{"formula": "hexagonal SnMgSeTe", "sg": "P6₃mc, hexagonal", "xc": "SG4", "formation energy [eV/atom]": -0.57}
{"formula": "Hf2Zr2C3S", "sg": "Cmmm", "case": "1 + 1 superlattice", "xc": "revTPSS", "remark": "doubtful: it includes the strain energy of another functional's geometry", "formation energy [eV/atom]": -1.18}
{"formula": "rhombohedral Sc₂AsSb", "sg": "R3̄m, rhombohedral", "xc": "vdW-DF3-opt2", "remark": "doubtful: it includes the strain energy of another functional's geometry", "formation energy [eV/atom]": -1.20}
{"formula": "tetragonal ZnGa₂S₄", "sg": "P4̄2m, tetragonal", "xc": "LDA", "remark": "doubtful: it includes the strain energy of another functional's geometry", "formation energy [eV/atom]": -0.81}
{"formula": "monoclinic AlGaTeSSe", "sg": "Cc, monoclinic", "case": "superlattice, 1/1 stacking", "xc": "PBEsol", "formation energy [eV/atom]": -0.62}
{"formula": "rhombohedral ZrTiSe₂H₂Br₂", "sg": "R3m, rhombohedral", "case": "superlattice, 1/1 stacking", "xc": "LDA", "remark": "doubtful: it includes the strain energy of another functional's geometry", "formation energy [eV/atom]": -1.24}
{"formula": "Sc2C3N6", "sg": "C2/m", "xc": "r2SCAN", "formation energy [eV/atom]": -0.86}
{"formula": "triclinic AgFeCl₃I", "sg": "P1, triclinic", "xc": "PBEsol", "formation energy [eV/atom]": -0.60}
{"formula": "hexagonal MnB₂", "sg": "P6/mmm, hexagonal", "xc": "PBEsol", "remark": "not the ground state", "formation energy [eV/atom]": -0.33, "measured": "formation enthalpy = -94.14 kJ/mol (298 K)"}
{"formula": "tetragonal HfCu", "sg": "P4/nmm, tetragonal", "xc": "PBEsol+SOC", "remark": "doubtful: it includes the strain energy of another functional's geometry", "formation energy [eV/atom]": -0.16}
{"formula": "monoclinic Hf₂Zr₂RuRh₃", "sg": "Cm, monoclinic", "case": "superlattice, 2/2 stacking", "xc": "LDA", "remark": "doubtful: it includes the strain energy of another functional's geometry", "formation energy [eV/atom]": -0.80}
{"formula": "rhombohedral Cu₂ScAlO₄", "sg": "R3̄m, rhombohedral", "case": "superlattice, 1/1 stacking", "xc": "r2SCAN", "formation energy [eV/atom]": -2.40}
{"formula": "tetragonal MgGeSbAs", "sg": "P4̄, tetragonal", "case": "superlattice, 2/2 stacking", "xc": "HSE06", "formation energy [eV/atom]": -0.23}
{"formula": "tetragonal Pd₂Pt₂NiCu₃", "sg": "P4/mmm, tetragonal", "case": "superlattice, 2/2 stacking", "xc": "r2SCAN", "formation energy [eV/atom]": -0.12}
{"formula": "rhombohedral Ir₃Au₂", "sg": "R3̄m, rhombohedral", "xc": "PET-OMat-S (machine-learned potential)", "formation energy [eV/atom]": 0.27}
{"formula": "tetragonal RuSi₂", "sg": "P4/mmm, tetragonal", "xc": "rMS-RPBEl", "formation energy [eV/atom]": -0.42, "measured": "RuSi2 (phase not stated): formation enthalpy = -16 kcal/mol, or -0.231 eV/atom (298 K)"}
{"formula": "hexagonal TaIr₃", "sg": "P6₃/mmc, hexagonal", "xc": "LAK", "remark": "doubtful: it includes the strain energy of another functional's geometry", "formation energy [eV/atom]": -0.76}
{"formula": "Ru3P2", "sg": "P-3m1", "xc": "HSE06", "formation energy [eV/atom]": -0.69}
{"formula": "GeS2", "sg": "I-42d", "xc": "MACE-MPA-0 (machine-learned potential)", "formation energy [eV/atom]": -0.32, "measured": "GeS2 (P21/c): formation enthalpy = -125 kJ/mol (at 298 K, by fluorine bomb calorimetry)"}
{"formula": "LaCuAuGaGe", "sg": "Imm2", "case": "1 + 1 superlattice", "xc": "r2SCAN", "formation energy [eV/atom]": -0.63}
{"formula": "Ga2Se2Te", "sg": "I41md", "xc": "r2SCAN+rVV10", "remark": "doubtful: it includes the strain energy of another functional's geometry", "formation energy [eV/atom]": -0.59}
{"formula": "Pd3CuAgSb", "sg": "Pmmm", "case": "1 + 1 superlattice", "xc": "r2SCAN", "formation energy [eV/atom]": -0.22}
{"formula": "IrNi3", "sg": "Imm2", "xc": "PBEsol", "formation energy [eV/atom]": 0.04}
{"formula": "hexagonal ScNbCN", "sg": "P6̄m2, hexagonal", "case": "superlattice, 2/2 stacking", "xc": "optPBE-vdW", "remark": "doubtful: it includes the strain energy of another functional's geometry", "formation energy [eV/atom]": -1.20}